{"compound": "LaPt2Si2", "space_group": "P4/nmm", "system": "(110) surface, 4.3 Å film", "method": "r²SCAN", "calculated band gap Eg [eV]": 0.00, "expt.": "bulk LaPt2Si2 (CaBe2Ge2 type, P4/nmm): band gap 0 eV (a metal, no gap)"}
{"compound": "GeSi3C3Sn", "space_group": "P3m1", "system": "(11-20) surface, 6.7 Å film", "method": "revPBE", "calculated band gap Eg [eV]": 0.40}
{"compound": "CaBe2AsP", "space_group": "C2/m", "method": "PBE+D3", "calculated band gap Eg [eV]": 0.56}
{"compound": "α-MgH2", "space_group": "P42/mnm", "system": "(100) surface, 20.1 Å film", "method": "HSE06", "calculated band gap Eg [eV]": 4.33}
{"compound": "GeSi5", "space_group": "P2/m", "method": "r²SCAN", "calculated band gap Eg [eV]": 0.71}
{"compound": "(001)-oriented α-SrSi2 surface", "system": "t_film = 9.7 Å", "method": "WC", "calculated band gap Eg [eV]": 0.00, "expt.": "bulk SrSi2 (SrSi2 type, P4332): band gap 0.04 eV (thermal gap from carrier density at 180-300 K, Hall carrier density)"}
{"compound": "antiperovskite PbCa3O", "space_group": "Pm-3m", "method": "HSE06", "calculated band gap Eg [eV]": 0.46}
{"compound": "SnSi2Ge3", "space_group": "I-4m2", "method": "HSE06", "calculated band gap Eg [eV]": 0.82}
{"compound": "zincblende SiGe", "space_group": "F-43m", "method": "PBE0", "calculated band gap Eg [eV]": 1.83, "expt.": "Si0.5Ge0.5 (alloy, amorphous): optical gap 1.43 eV (film, hydrogenated a-Si,Ge:H, about 50 at.% Ge, magnetron sputtered, Tauc plot)"}
{"compound": "Al3In3As2Sb4", "space_group": "Cm", "method": "r²SCAN", "remark": "doubtful: so small a gap may close between the k-points", "calculated band gap Eg [eV]": 0.08}
{"compound": "In2CS", "space_group": "R3m", "method": "PBE0", "calculated band gap Eg [eV]": 0.88}
{"compound": "TiHfN2", "space_group": "Pmmn", "method": "LDA", "calculated band gap Eg [eV]": 0.00}
{"compound": "Ag2GeS3", "space_group": "Cmc21", "method": "HSE06@PBE", "calculated band gap Eg [eV]": 1.44, "expt.": "band gap 2.04 eV (powder, UV-vis diffuse reflectance)"}
{"compound": "(0001)-oriented beta-Ge3N4 surface", "system": "t_film = 6.2 Å", "method": "HSE06", "calculated band gap Eg [eV]": 2.16}
{"compound": "Ge5SiP6", "space_group": "Cm", "system": "2D form, N = 2 layers", "method": "HSE06@PBE", "calculated band gap Eg [eV]": 1.34}
{"compound": "rhombohedral CrCl3", "space_group": "R-3", "system": "2D form, N = 2 layers", "method": "HSE06", "calculated band gap Eg [eV]": 3.93, "expt.": "CrCl3 (2D monolayer of edge-sharing CrCl6 octahedra, R-3): band gap 2.68 eV (monolayer, film, 4.3 K, scanning tunnelling spectroscopy)"}
{"compound": "(001)-oriented Ru2Sb2TeS surface", "space_group": "P21", "system": "t_film = 18.0 Å", "method": "PBE", "calculated band gap Eg [eV]": 0.00}
{"compound": "AlIn2GaAs4", "space_group": "P-42m", "method": "GW (G0W0 from PBE)", "calculated band gap Eg [eV]": 0.88}
{"compound": "GaAlO3", "space_group": "R-3", "system": "(0001) surface, 8.8 Å film", "method": "PBE", "calculated band gap Eg [eV]": 3.78, "expt.": "GaAlO3 (alloy, R-3c): band gap 6.45 eV (film, XPS energy-loss onset)"}
{"compound": "(010)-oriented ZnCdO2 surface", "space_group": "Pmc21", "system": "t_film = 12.1 Å", "method": "HSE06@PBE", "calculated band gap Eg [eV]": 1.65}
{"compound": "(11-20)-oriented TiSiC2 surface", "space_group": "P63mc", "system": "t_film = 8.0 Å", "method": "HSE06", "calculated band gap Eg [eV]": 1.65}
{"compound": "GaInSe2", "space_group": "C2/m", "system": "2D form, 1 ML", "method": "PBE+D3(BJ)", "calculated band gap Eg [eV]": 1.33}
{"compound": "zincblende SnC", "method": "r²SCAN", "calculated band gap Eg [eV]": 0.98}
{"compound": "WSeTe", "space_group": "P63mc", "system": "sheet, 2 layers", "method": "r²SCAN", "calculated band gap Eg [eV]": 0.83}